DFT results

compound; symmetry; case; theory; remark; result; experiment
Ga2AlBP3Sb; P3m1; superlattice, 2/2 stacking; DFT-HSE06; doubtful: it includes the strain energy of another functional's geometry; E_form -0.13 eV per atom; -
ordered Ba0.5Sr0.5O4; P2/m; superlattice, 1/1 stacking; DFT-PBEsol; -; DOS near EF (about ±0.4 eV) 1.122 states/eV per atom; -
Mn2Mo2Fe; P4/n; 2 + 2 superlattice; SevenNet-l3i5 (machine-learned potential); -; atomic volume 12.7 Å³ per atom; -
TlSb2; P6/mmm; -; DFT-r2SCAN; -; E_form 0.11 eV per atom; -
ordered W0.5Mo0.5AsBr; P3m1; -; PBEsol+DMFT; -; theoretical band gap Eg 0.48 eV; -
Pd2B; I4/mcm; -; DFT-HSE06; -; atomic volume 11.7 Å³ per atom; Pd2B (Pnnm): volume = 12.47 Å³/atom (diffraction)
ordered Ta0.5Nb0.5S2; P-6m2; superlattice, 1/1 stacking; rVV10; -; bulk modulus B0 53 GPa; -
Ti2Cu5Ni5; Pmma; superlattice, 2/2 stacking; DFT-HSE06; -; E_form -0.11 eV per atom; -